Simulation summary

According to rSCAN, a sheet of WMoSe4 (C2/m) (2 layers) has a valence band maximum below the vacuum level of 5.30 eV.
At the PBE+D3 level, a neutral Sb vacancy (site 1 of 3) in BiSb3Te6 (Cm) (30-atom cell, from the pure elements) shows a ΔE$_{f}$ of 1.85 eV.
At the GGA-PBE level, the (110) surface of CoCu2 (Fm-3m) (9.8 Å film) shows a net magnetization of 0.60 Bohr magnetons per atom.
At the MACE-MPA-0 (machine-learned potential) level, In$_{3}$Al$_{2}$N$_{2}$As$_{3}$ (Cm) shows a formation enthalpy of -0.30 eV/atom.
According to r²SCAN, NbWHfTiO8 (Pm) has a DOS within ~0.4 eV of E$_{F}$ of 0.409 states/eV per atom and a mixing enthalpy with respect to Pm NbWTi$_{2}$O$_{8}$ and Pm NbWHf$_{2}$O$_{8}$ of 6.751 meV/atom.
At the PBE+D3(BJ) level, the (11$\bar{2}$0) surface plane of MgZnO$_{2}$ (P3m1) (4.9 Å thick film) shows a computed min. direct gap of 2.217 eV. When MgZnO2 (alloy, P63mc) is measured, the band gap is 4.5 eV (film).
At the GGA-PBE level, GaAlAs$_{2}$ (Cm) shows a computed band gap E$_{g}$ of 0.68 eV.
At the SCAN level, the (010) surface of Cu2GeSe3 (Cc) (17.6 Å film) (remark: doubtful: it includes the strain energy of another functional's geometry) shows a surface energy per unit area of 0.42 J/m^2.
At the r2SCAN+SOC level, TlAlPAs (Pm) (remark: doubtful: it includes the strain energy of another functional's geometry) shows a formation enthalpy of -0.25 eV/atom.
At the r²SCAN level, WNb2CN2(11-20) surface (P3m1, #156) (8.8 Å film) (remark: doubtful: it includes the strain energy of another functional's geometry) shows a surface energy per unit area of 3.33 J/m^2.
At the SevenNet-l3i5 (machine-learned potential) level, WReS4 (Cm) (remark: doubtful: it includes the strain energy of another functional's geometry) shows a formation enthalpy of -0.60 eV/atom.
According to PBE+D3, Zn substituting for Li ($\mathrm{Zn_{Li}}$) in NaLiAl$_{2}$O$_{4}$ (Pc) (sublattice concentration 1/4) (remark: doubtful: it includes the strain energy of another functional's geometry) has a ΔE$_{sub}$ of 3.60 eV.